Calculated properties

B2 BrCs was studied in r2SCAN, where its polycrystalline Poisson's ratio ν (Hill average) equals 0.249, its longitudinal sound velocity vl (polycrystalline) equals 2.536 km s⁻¹, its vt (polycrystal) equals 1.467 km s⁻¹ and its Debye characteristic temperature from elastic data equals 141.2 K. Measurements on it find a Poisson's ratio of 0.27, a longitudinal speed of sound of 2.491 km/s (CsCl type, single crystal, 286 K, Hill average of single-crystal constants, ultrasonic pulse), a transverse speed of sound of 1.393 km/s (CsCl structure, polycrystal, derived from elastic constants and density, VRH average) and a Debye temperature of 149 K (from elastic constants, ultrasonic elastic constants at low temperature).
AlBa2NbO6 (space group Fm-3m, No. 225) was studied in PET-OMat-S (machine-learned potential), where its polycrystalline Poisson's ratio ν (Hill average) equals 0.262, its longitudinal sound velocity vl (polycrystalline) equals 6.691 km s⁻¹, its vt (polycrystal) equals 3.801 km s⁻¹ and its Debye characteristic temperature from elastic data equals 533.0 K.
Within PBEsol, AlO4Ta (space group F-43m, No. 216) is found to have a polycrystalline Poisson's ratio ν (Hill average) of 0.400, a longitudinal sound velocity vl (polycrystalline) of 6.360 km s⁻¹, a vt (polycrystal) of 2.596 km s⁻¹ and a Debye characteristic temperature from elastic data of 304.1 K.
CMgZr3 (space group Pm-3m, No. 221) was studied in PBEsol, where its polycrystalline Poisson's ratio ν (Hill average) equals 0.225, its longitudinal sound velocity vl (polycrystalline) equals 6.650 km s⁻¹, its vt (polycrystal) equals 3.963 km s⁻¹ and its Debye characteristic temperature from elastic data equals 490.1 K.
Within PET-OMAD-S (machine-learned potential), B2 AlNi is found to have a polycrystalline Poisson's ratio ν (Hill average) of 0.325, a longitudinal sound velocity vl (polycrystalline) of 6.262 km s⁻¹, a vt (polycrystal) of 3.186 km s⁻¹ and a Debye characteristic temperature from elastic data of 467.8 K. Experimentally, AlNi (Pm-3m) has a Poisson's ratio of 0.307.
HfNbCr4 (space group F-43m) was studied in PBEsol, where its polycrystalline Poisson's ratio ν (Hill average) equals 0.339, its longitudinal sound velocity vl (polycrystalline) equals 5.931 km s⁻¹, its vt (polycrystal) equals 2.931 km s⁻¹ and its Debye characteristic temperature from elastic data equals 407.4 K.
Cr3Si-type PtTa3 was studied in r2SCAN, where its polycrystalline Poisson's ratio ν (Hill average) equals 0.303, its longitudinal sound velocity vl (polycrystalline) equals 4.667 km s⁻¹, its vt (polycrystal) equals 2.480 km s⁻¹ and its Debye characteristic temperature from elastic data equals 319.2 K.
Within PBEsol, AlBr6Cs2Na (space group Fm-3m, No. 225) is found to have a polycrystalline Poisson's ratio ν (Hill average) of 0.263, a longitudinal sound velocity vl (polycrystalline) of 2.836 km s⁻¹, a vt (polycrystal) of 1.609 km s⁻¹ and a Debye characteristic temperature from elastic data of 168.7 K.
Within PBEsol, Ir3NbW2 (space group P4/mmm, No. 123) is found to have a polycrystalline Poisson's ratio ν (Hill average) of 0.275, a longitudinal sound velocity vl (polycrystalline) of 5.443 km s⁻¹, a vt (polycrystal) of 3.034 km s⁻¹ and a Debye characteristic temperature from elastic data of 407.8 K.
Ag3Sn (space group Pm-3m, No. 221) was studied in PET-OMAD-S (machine-learned potential), where its polycrystalline Poisson's ratio ν (Hill average) equals 0.402, its longitudinal sound velocity vl (polycrystalline) equals 3.720 km s⁻¹, its vt (polycrystal) equals 1.508 km s⁻¹ and its Debye characteristic temperature from elastic data equals 193.4 K.
Mo3Ni (space group Pm-3n, No. 223) was studied in SOGGA, where its polycrystalline Poisson's ratio ν (Hill average) equals 0.309, its longitudinal sound velocity vl (polycrystalline) equals 6.532 km s⁻¹, its vt (polycrystal) equals 3.434 km s⁻¹ and its Debye characteristic temperature from elastic data equals 474.4 K.
Within PBEsol, Ba2MnO6Ti (space group Fm-3m, No. 225) (remark: not the ground state) is found to have a polycrystalline Poisson's ratio ν (Hill average) of 0.234, a longitudinal sound velocity vl (polycrystalline) of 7.170 km s⁻¹, a vt (polycrystal) of 4.223 km s⁻¹ and a Debye characteristic temperature from elastic data of 608.5 K.